First-principles data

At the DFT-r2SCAN level, CaGeO3 [R-3] shows an energy of formation of -2.45 eV/atom. Experiment gives CaGeO3 (P-1) a formation enthalpy of -1280 kJ/mol (298 K, thermochemical tables).